Simulation summary

| compound | symmetry | case | theory | volume [Å³/atom] | lab value |
|---|---|---|---|---|---|
| tetragonal Ti$_3$VO$_8$ | No. 115 | - | DFT (PBE) | 11.5 | - |
| tetragonal SnGe | No. 119 | - | MACE-MPA-0 (machine-learned potential) | 29.2 | - |
| monoclinic SnGeSi$_2$O$_8$ | No. 5 | - | rigid-ion Morse (force field) | 19.5 | - |
| hexagonal AlN | No. 194 | - | PBE+D2 | 14.5 | AlN (P63mc): volume = 10.43 Å³/atom (diffraction) |
| tetragonal CO$_2$ | No. 122 | - | DFT (PBE) | 7.8 | CO2 (Pa-3): volume = 14.82 Å³/atom (150 K, diffraction) |
| hexagonal K$_5$AgS$_3$ | No. 189 | - | DFT (PBEsol) | 32.0 | - |
| tetragonal NaLiZnO$_2$ | No. 107 | pressurized to 7.5 GPa | DFT (PBEsol) | 11.3 | - |
| Zr4AlSiC2 | Pm | at 20 GPa | PET-OMAD-S (machine-learned potential) | 14.2 | - |